DFT results

rock-salt caesium chloride (space group Fm3̄m, #225) by GGA-PBE -> mean atomic volume 44.1 Å^3/atom [lab value: volume 43.24 Å³/atom (diffraction)]
WS2, sheet, two layers, turned 180°, S over W by r²SCAN+rVV10 -> binding energy per unit area between the two layers 0.349 J m-2
NaLiSe2 (space group P63/mmc) by GW (G0W0 from PBE) -> calculated bandgap 1.28 eV
Ti₂CdZnC₂Se₂ (space group Pmm2, #25), 1 + 1 superlattice by PET-MAD-S 1.6 (machine-learned potential) -> heat of formation -0.30 eV/atom
WSTe, sheet, two layers, turned 180°, S over W by LDA (remark: doubtful) -> ionization energy 3.45 eV
PdPtBiSn (space group P-6m2), 4 + 4 superlattice by PET-OMAD-S (machine-learned potential) -> heat of formation -0.41 eV/atom
In2Ga2PAs3 (space group R3m) by optB86b-vdW -> calculated bandgap 0.00 eV
TaSe₂ (tantalum(IV) selenide), 2D slab by MS2 (remark: doubtful: it includes the strain energy of another functional's geometry) -> heat of formation -0.82 eV/atom
TaVCN (space group P3m1) by MACE-MPA-0 (machine-learned potential) -> c44 50.58 GPa, max. Γ phonon freq. (computed cell) 532.9 cm^-1, ν_H 0.338, polycrystalline longitudinal sound velocity 6.291 km/s, polycrystalline transverse sound velocity 3.110 km/s, elastic Debye temperature θ_D 478.8 K
scandium gallium nitride (ScGaN₂) (space group C2/m, #12) by GGA-PBEsol -> average nearest-neighbor distance around Ga (CN = 6) 2.163 Å
MoSe2, sheet, two layers, parallel, Se over Se by HSE06@PBE -> calculated bandgap 1.88 eV
ZrBr₄ (zirconium(IV) bromide) (space group P2/c, #13) by LDA (remark: doubtful) -> hole effective mass (harmonic mean over directions) 0.968 m0
scandium indium gallium nitride (ScInGaN₃) (space group Cm, #8) by GGA-PBE -> mean atomic volume 14.0 Å^3/atom
Ga₄P₂SbAs (space group Cm, #8), 1 + 1 superlattice by PET-OMAD-S (machine-learned potential) -> G_VRH 37.23 GPa, Young's modulus (Voigt–Reuss–Hill average) 93.89 GPa, max. Γ phonon freq. (computed cell) 342.5 cm^-1
Mo₂S₂TeSe (space group R3m, #160), 2 + 2 superlattice by PET-OMat-S+D3(BJ) (machine-learned potential) -> G_VRH 36.19 GPa, Young's modulus (Voigt–Reuss–Hill average) 89.96 GPa, c11 180.2 GPa, c12 55.85 GPa, c13 21.36 GPa, c33 58.44 GPa
bismuth scandium aluminum oxide (Bi₂ScAlO₆) (space group R3, #146), 2 + 2 superlattice by GGA-PBEsol -> CBM effective mass 0.59 m0